DFT results

Compound, Symmetry, Case, Functional, Result, experiment
Ag2BaGeS4, I-42m, -, GGA-PBEsol, cell volume per atom 23 Å³/atom, volume = 23.36 Å³/atom (diffraction)
Mg2OSc6(111) slab, Fm-3m, 20.8 Å film, r²SCAN, γ_surf 1.3 J m-2, -
CuNi2(110) slab, C2/c, 10.7 Å film, EAM (force field), γ_surf 3.0 J m-2, -
Ag3Al4Zn4, P-1, -, r²SCAN, density of electronic states g(E) within roughly 0.4 eV on either side of the Fermi level 0.287 states/eV per atom, -